When AlGa5P6 (Cm) is calculated with GFN1-xTB (tight binding), the cell volume per atom is 22.3 Å3/atom. When In2SSe (Pmn21) is calculated with r²SCAN, the ΔEf is -0.67 eV atom⁻¹. When lanthanum pyrosilicate (P21/m) is calculated with r²SCAN, the ΔEf is -3.47 eV atom⁻¹. We ran GGA-PBE on AlGaIn2O6 (P-6m2) and found that its effective mass of electrons is 0.24 m₀. When B27 titanium monosilicide ((010) plane strained biaxially by +3%, remaining dimensions unchanged) is calculated with GGA-PBEsol, the N(E) within ~0.2 eV of EF is 0.361 states/eV per atom and the mean biaxial stress (tension positive) is 9.325 GPa. We ran PBEsol+D3(BJ) on CdMg3O8Zn4 (Pm) (+2% axial strain in the [001] direction) and found that its directionally averaged hole effective mass (harmonic mean) is 0.675 m₀. We ran GGA-PBEsol on Se8SiTi3 (C2/m) (-2.4% isotropic strain within the (100) plane) and found that its N(E) within ~0.4 eV of EF is 0.343 states/eV per atom, its elastic strain energy is 9.573 meV atom⁻¹ and its mean biaxial stress (tension positive) is -3.159 GPa. We ran GGA-PBE on La4N2S3 (Pnnm) and found that its cell volume per atom is 24.1 Å3/atom. We ran PBE+D3(BJ) on WSeS (P-6m2) (+2.4% biaxial strain in the (0001) plane) and found that its strain perpendicular to the (0001) plane is -0.826 %. When Lu2ScTl9 (P-3m1) is calculated with PET-OMAD-S (machine-learned potential), the cell volume per atom is 24.8 Å3/atom. We ran PBE+D3(BJ) on MoReTe4 (P-6m2) (at 4.5 GPa) and found that its unit cell dimension a is 3.403 Å, its c lattice constant is 13.11 Å, its D_calc is 10.01 g/cm^3, its mean nearest-neighbour (NN) spacing is 2.684 Å, its shortest Re nearest-neighbour distance is 2.681 Å and its longest Re–neighbour distance in the first coordination sphere is 2.681 Å. We ran r²SCAN on S3SeZn4 (Pm) and found that its directionally averaged hole effective mass (harmonic mean) is 0.427 m₀. We ran GGA-PBEsol on potassium metathioborate (R3m) and found that its cell volume per atom is 19.4 Å3/atom. Experiment gives KBS2 (R-3c) a volume of 24.41 Å³/atom (diffraction). When MgO2Sn (Amm2) is calculated with PBE+D3(BJ), the theoretical band gap is 0.57 eV. We ran LDA on MoSSe3W (P3m1) and found that its effective mass of electrons is 0.52 m₀. When GeSn (R-3m) (+1% isotropic strain within the (0001) plane) is calculated with revTPSS, the theoretical band gap is 0.00 eV.